Mo2NbSe6, neutral Nb_{Mo} center (site 2 of 2) in a sheet, cell size N_atoms = 27 | r²SCAN | thickness between the outermost atoms: 3.375 Å | average outward displacement of the defect's nearest neighbors: 0.038 Å | maximum change in position of a host atom: 0.060 Å
CuKS (space group #62) | r2SCAN+D3(BJ)-ATM | average volume per atom: 29 Å³/atom
MnFeAl2 (space group Fm-3m), (110) surface, 6.1 Å film | HSE06 (remark: doubtful: it includes the strain energy of another functional's geometry) | E_surf: 1.1 J/m^2
Mg14YSn (space group P-6m2), neutral Sn-on-Mg antisite (next to 12 Mg), 32-atom cell | GGA-PBEsol | electronic density of states near the Fermi level (within about 0.4 eV): 0.522 states/eV per atom
NiMgN (space group #123) | LDA | electronic density of states near the Fermi level (within about 0.2 eV): 0.665 states/eV per atom | average electron speed at the Fermi level: 3.318 10⁵ m/s | maximum atom-resolved spin moment: 0.000 μ_B | spin polarisation of the electronic states near the Fermi level: -7.12 %
fluorite-type Sn2Pt, W_{Sn} center, 1 out of 16 | LDA (remark: doubtful: it includes the strain energy of another functional's geometry) | substitutional energy: 2.4 eV
ZnRh9Ti2 (space group #123), neutral V_{Ti} center, cell size N_atoms = 48 | r²SCAN | average outward displacement of the defect's nearest neighbors: -0.038 Å | maximum change in position of a host atom: 0.060 Å
Nb2GaC (space group R-3m), Cd substituting for Ga, 1 in 7 | r2SCAN+SOC | substitutional energy: 0.6 eV
SnAg2Te3(1 0 0) (space group #36), slab thickness = 20.2 Å | HISS (remark: doubtful: it includes the strain energy of another functional's geometry) | E_surf: 0.1 J/m^2
PtNa2Se2 (space group #36), Pb_{Na} center (8-fold site), 1 out of 12 | r²SCAN | unit-cell parameter a: 3.724 Å | b: 10.81 Å | unit-cell parameter c: 11.32 Å | average of the 8 shortest interatomic distances from the doping site: 3.164 Å | relative change in volume per atom: 1.151 %
ZnTi2N (space group #194), Mo_{Zn} center, 1 out of 8 | r²SCAN | substitutional energy: 1.0 eV
Ga4ZnMgSe6Te2 (space group #5) | TASK | conduction-band effective mass: 0.24 mₑ
RuTaZr(1 1 0) (space group #107), slab thickness = 11.3 Å | r2SCAN+SOC | workfunction: 4.1 eV
VGe2O6(0 0 1) (space group #15), slab thickness = 10.4 Å | GGA-PBEsol | E_surf: 1.2 J/m^2
Ta3VTi2Ge3 (space group #38) | rSCAN (remark: doubtful: it includes the strain energy of another functional's geometry) | mixing energy relative to TiTaGe and VTaGe in the P-62m structure: 31.77 meV atom⁻¹
Nb2CrFe3 (space group P63/mmc), (10-10) surface, 12.5 Å film | GGA-PBEsol | workfunction: 4.3 eV
AuZr4Ge(1 0 1) (space group #124), slab thickness = 8.4 Å | r²SCAN | E_surf: 1.7 J/m^2
Al3IrCa3Si2(10-10) (space group #189), slab thickness = 11.8 Å | HSE06 | electronic density of states near the Fermi level (within about 0.2 eV): 0.459 states/eV per atom
SrBi2Al2O7 (space group R32) | optB88-vdW | computed maximum gap around the Fermi energy: 3.470 eV | computed ε(lowest unoccupied) − ε(highest occupied): 3.470 eV
CrMoW(11-20) (space group #156), slab thickness = 4.3 Å | r²SCAN | average nearest-neighbour interatomic distance: 2.439 Å | slab thickness d between the centres of the outermost atoms: 2.195 Å | shortest interatomic distance: 2.397 Å
Ga4Sr3(1 0 0) (space group #71), slab thickness = 10.7 Å | WC | workfunction: 2.5 eV
Sn2YLaSb2O12 (space group #157) | r²SCAN | conduction-band effective mass: 0.53 mₑ
Ga7InP8 (space group #38), neutral V_{Ga} center (site 3 of 4), 32-atom supercell, elemental reference states | rSCAN (remark: doubtful: it includes the strain energy of another functional's geometry) | E_f: 4.7 eV
yttrium disulfide(0 1 0) (space group #12), slab thickness = 8.5 Å | MS0 (remark: doubtful: it includes the strain energy of another functional's geometry) | E_surf: 0.7 J/m^2
NiMnSe3 (space group #148) | GGA-PBEsol (remark: not the ground state) | formation enthalpy: -0.3 eV atom⁻¹
karrooite (magnesium dititanate) (space group #63), Ga_{Mg} center, 1 out of 6 | LC-ωPBE (remark: doubtful: a hybrid seldom loses a moment, so this one has probably kept a false state from its start) | computed maximum gap around the Fermi energy: 7.464 eV | computed ε(lowest unoccupied) − ε(highest occupied): 0.000 eV | net spin magnetic moment per cell: 0.000 μ_B | maximum atom-resolved spin moment: 0.000 μ_B [experiment: undoped MgTi2O5 (pseudobrookite, Cmcm): band gap 3.4 eV]
caesium sulphide (space group #62) | HSE06 | computed energy gap: 3.1 eV
AuAgS (space group #11), neutral V_{Au} center, cell size N_atoms = 36 | rVV10 | maximum change in position of a host atom: 0.311 Å
TiHf7C8 (space group #123), neutral O_{i} center, cell size N_atoms = 32 | MVS (remark: doubtful: the average over energy may be far from the value at the Fermi level itself, and can even change the other way) | electronic density of states near the Fermi level (within about 0.4 eV): 0.100 states/eV per atom
wolframite-type GaTaO4 (space group P2/c) | r2SCANh | computed maximum gap around the Fermi energy: 5.009 eV | computed ε(lowest unoccupied) − ε(highest occupied): 5.009 eV [experiment: band gap 4.61 eV (powder, diffuse reflectance)]
Sc2YO4 (space group #63), neutral O_{i} center, 42-atom supercell, elemental reference states | r²SCAN | E_f: -3.2 eV
Al12RhRu (space group #38), neutral B_{i} center, cell size N_atoms = 28 | r²SCAN | electronic density of states near the Fermi level (within about 0.4 eV): 0.297 states/eV per atom